First-principles data

formula  space group  case  measured  functional  remark  result
trigonal Mg2H2O3  P-3m1, #164  ε = -3% along [11-20], all other strain components zero  -  PET-OMAD-S+D3(BJ) (machine-learned potential)  without LO-TO splitting  ω_max(Γ) 3749 cm^-1
rhombohedral CuSc2O  R3m, #160  -1.5% equibiaxial strain in (0001)  -  PBEsol  -  atomic volume 13.9 Å³ per atom
YVO4  I41/amd  -  bulk modulus 130 GPa (powder, high-pressure X-ray diffraction in nitrogen)  r²SCAN  -  bulk modulus 141 GPa
tetragonal Pb4CdSe5  I4/m, #87  -  -  GFN1-xTB (tight binding)  -  atomic volume 25.8 Å³ per atom
cubic CaF2  -  [001], [110] shear strain component = +3.38%  -  r²SCAN  -  lowest optical phonon frequency at Γ (imaginary shown as negative) 246.0 cm^-1
InAlSb2  P3m1  +1.5% biaxial strain in the (11-20) plane  -  r²SCAN  -  a 4.527 Å; lattice constant c 7.513 Å; ρ_calc 4.857 g/cc; avg. NN distance r_NN 2.739 Å; smallest first-neighbour distance of antimony 2.708 Å; maximum first-shell Sb–neighbour separation r_max 2.871 Å
tetragonal Pd5Au  P4/mmm, #123  -  -  HSE06  doubtful: it relaxed to a cell whose proportions differ from the given one's by over 8%; without LO-TO splitting  ω_max(Γ) 224 cm^-1
orthorhombic Al4GaP3Se3  Pmm2, #25  -  -  PBEsol  -  atomic volume 22.2 Å³ per atom
hexagonal ScGa2  P6/mmm, #191  -  -  BEEF-vdW  -  ΔH_f -0.51 eV per atom
rhombohedral ordered Rb0.8Li0.2I  R-3m, #166  -  -  HISS+SOC  -  calculated band gap 4.68 eV
MoVS2Se2  P3m1  -  -  rVV10  -  magnetic moment 0.15 μB/atom
cubic RhAsSe  P213, #198  under 5 GPa  -  PBEsol  -  lowest optical phonon frequency at Γ (imaginary shown as negative) 125.5 cm^-1; relative permittivity ε_r (electronic contribution, averaged over directions) 20.38; directionally averaged long-wavelength refractive index 4.515; extraordinary minus ordinary refractive index 0.000
Ca3PBr3  Pm-3m  -1.5% uniaxial strain along [001], other dimensions held  -  LDA  without LO-TO splitting  ω_max(Γ) 264 cm^-1
orthorhombic Co2N  Pnnm, #58  +1.6% equibiaxial strain in (001)  -  LDA (VWN)  -  mean density of states in a window of roughly ±0.2 eV centred on E_F 0.890 states/eV per atom
cubic perovskite SrFeO3  Pm-3m, #221  -  ordered moment 2.96 μB (for Fe, at 2 K, by neutron diffraction, on a single crystal)  vdW-DF  -  mean density of states in a window of roughly ±0.2 eV centred on E_F 0.232 states/eV per atom; spin polarization P close to the Fermi level -23.96 %; largest atomic spin magnetic moment 2.953 Bohr magnetons
tetragonal MoIr  P4/mmm, #123  -  -  PBEsol  -  lowest optical phonon frequency at Γ (imaginary shown as negative) 143.5 cm^-1